Calculated properties

Crystal & Symmetry & System & Theory & Volume [Å³/atom] & experiment \\
\hline
IrCu2Al4 & Cmmm & at 4.5 GPa & DFT-PBEsol & 14 & - \\
Co4 Pt1 Ti1 & No. 216 & - & SevenNet-l3i5 (machine-learned potential) & 12 & - \\
Fe1 Pt4 Zr1 & No. 216 & - & GAM & 17 & - \\
Hg1 Pb4 Te5 & No. 139 & biaxially strained by -2% in the (001) plane & GFN1-xTB (tight binding) & 28 & - \\
Nb8 Re1 & No. 139 & - & DFT-PBEsol & 17 & - \\
Ni2In3 & P-3m1 & +1.2% uniaxial strain along [0001] & DFT-PBEsol & 17 & unstrained Ni2In3 (P-3m1): volume 17.65 Å³/atom (diffraction) \\
FePdPt2Ni4 & P-4m2 & - & DFT-r2SCAN & 13 & - \\
C$_{6}$H$_{14}$O$_{5}$ & No. 5 & under an applied pressure of 6 GPa & PET-OMat-S+D3(BJ) (machine-learned potential) & 6 & C6H14O5 (C2) at ambient pressure: volume 7.92 Å³/atom (296 K, diffraction) \\
AuCuNiSn & Ama2 & - & DFT-PBEsol & 15 & - \\
titanium diselenide & No. 160 & - & DFT (LDA) & 20 & TiSe2 (P-3m1): volume 21.60 Å³/atom (diffraction) \\
1T-titanium ditelluride & - & biaxially strained by -1% in the (11-20) plane & r2SCAN+D3(BJ) & 27 & unstrained TiTe2 (P-3m1): volume 26.76 Å³/atom (diffraction) \\
As2 Ba1 O8 V1 & No. 12 & biaxially strained by +0.5% in the (001) plane & DFT-r2SCAN & 15 & unstrained As2 Ba1 O8 V1 (P21/c): volume 13.99 Å³/atom (diffraction) \\